Calculated properties

Q: What does r²SCAN give for 2H-copper gallium oxide (P6_3/mmc, hexagonal)?
A: The cell volume per atom is 10.9 Å^3/atom.
When CuGaO2 (R-3m) is measured, the volume is 11.32 Å³/atom (diffraction).

Q: What does PBE+U give for Cr3AsF12 (Im-3m, cubic)?
A: The cell volume per atom is 15.3 Å^3/atom.

Q: What does MACE-MPA-0 (machine-learned potential) give for GaAlO3 (Cm)?
A: The cell volume per atom is 10.3 Å^3/atom.

Task: estimate the Stillinger-Weber (force field) result for CdZnSeTe (R3m, rhombohedral).
Answer: cell volume per atom 28.1 Å^3/atom

Q: What does LDA give for 21R-silicon carbide?
A: The cell volume per atom is 10.3 Å^3/atom.
As measured, SiC (P3m1) has a volume of 10.34 Å³/atom (diffraction).

Task: estimate the MACE-MPA-0 (machine-learned potential) result for V6RuGe (Pm-3).
Answer: cell volume per atom 13.2 Å^3/atom

Task: estimate the PBEsol result for HfZrMo2N4 (Pmm2, orthorhombic).
Answer: cell volume per atom 10.6 Å^3/atom

Task: estimate the PBEsol result for GaScO3 (Cm, monoclinic).
Answer: cell volume per atom 11.2 Å^3/atom

Q: What does PBE+D3 give for K2PbZnAs2 (P-6m2, hexagonal)?
A: The cell volume per atom is 31.6 Å^3/atom.

Task: estimate the SevenNet-l3i5 (machine-learned potential) result for rock-salt lead selenide (Fm-3m, cubic).
Answer: cell volume per atom 30.1 Å^3/atom
Experimentally, PbSe (Fm-3m) has a volume of 28.71 Å³/atom (diffraction).

Q: What does PET-MAD-S 1.6 (machine-learned potential) give for Zr2AlN MAX phase (+1% biaxial strain in the (0001) plane)?
A: The cell volume per atom is 16.7 Å^3/atom.

Task: estimate the PBEsol result for ordered Si0.5Sn0.5 (F-43m, cubic).
Answer: cell volume per atom 26.9 Å^3/atom

Q: What does EAM (force field) give for tetrataenite (NiFe) (+0.75% uniaxial strain along [001])?
A: The cell volume per atom is 10.3 Å^3/atom.
Measurements on unstrained NiFe (P4/mmm) find a volume of 11.49 Å³/atom (diffraction).

Q: What does PET-OMAD-S (machine-learned potential) give for ordered Cd0.5Zn0.5S (P3m1, trigonal)?
A: The cell volume per atom is 21.9 Å^3/atom.

Q: What does rigid-ion Morse (force field) give for Ca3ZnO4 (Imm2, orthorhombic) (remark: doubtful: it relaxed to a cell whose proportions differ from the given one's by over 8%)?
A: The cell volume per atom is 15.3 Å^3/atom.

Task: estimate the LDA result for In3Ga2AlSb6 (Cm).
Answer: cell volume per atom 30.8 Å^3/atom

Q: What does PBEsol give for Sr6CN2Te (P4/mmm, tetragonal) (at 6 GPa)?
A: The cell volume per atom is 22.9 Å^3/atom.

Q: What does PBEsol give for V6AlSiC4 (P-6m2, hexagonal)?
A: The cell volume per atom is 10.5 Å^3/atom.

Q: What does SevenNet-0 (machine-learned potential) give for Cd3InAlO6 (R3m, rhombohedral)?
A: The cell volume per atom is 14.6 Å^3/atom.

Q: What does SevenNet-l3i5+D3(BJ) (machine-learned potential) give for Ca2ZrTiO6 (Amm2, orthorhombic)?
A: The cell volume per atom is 13.3 Å^3/atom.

Task: estimate the PBEsol result for alpha-tungsten disilicide.
Answer: cell volume per atom 13.4 Å^3/atom
Experiment gives it a volume of 13.48 Å³/atom (diffraction).

Q: What does PBE give for TaSiAs (P4/nmm, tetragonal)?
A: The cell volume per atom is 16.4 Å^3/atom.
In the lab, it shows a volume of 16.03 Å³/atom (diffraction).

Task: estimate the optB88-vdW result for ZrTiN2I2 (Pmm2, orthorhombic).
Answer: cell volume per atom 23.0 Å^3/atom

Q: What does MEAM (force field) give for MnCoNi2 (Pmmm, orthorhombic) (+1.5% uniaxial strain along [010])?
A: The cell volume per atom is 11.4 Å^3/atom.

Task: estimate the rev-vdW-DF2 result for CdAlGaS4 (I-4, tetragonal) (-3% biaxial strain in the (110) plane).
Answer: cell volume per atom 21.8 Å^3/atom

Q: What does PBE give for Sr2ZrSnO6 (P4/mmm, tetragonal)?
A: The cell volume per atom is 14.4 Å^3/atom.

Q: What does LDA give for Pb3HfTi2O9 (Cmmm, orthorhombic) (at 2 GPa)?
A: The cell volume per atom is 12.3 Å^3/atom.

Task: estimate the PBEsol result for copper (Cu) (Fm-3m, cubic) (at 6 GPa).
Answer: cell volume per atom 11.0 Å^3/atom
When Cu (Fm-3m) at ambient pressure is measured, the volume is 11.58 Å³/atom (diffraction).

Q: What does TPSS give for h-ScN (P63/mmc)?
A: The cell volume per atom is 13.6 Å^3/atom.
Experiment gives ScN (Fm-3m) a volume of 11.46 Å³/atom (diffraction).

Task: estimate the PBE result for SrLi4CTe (R3m, rhombohedral) (at 6 GPa).
Answer: cell volume per atom 15.7 Å^3/atom

Q: What does r²SCAN give for nickel disilicide (NiSi2) (Fm-3m, cubic)?
A: The cell volume per atom is 13.0 Å^3/atom.
Measurements on NiSi2 (Fm-3m) find a volume of 13.17 Å³/atom (diffraction).

Q: What does LDA give for CdZn5S3Te3 (P3m1, trigonal)?
A: The cell volume per atom is 23.6 Å^3/atom.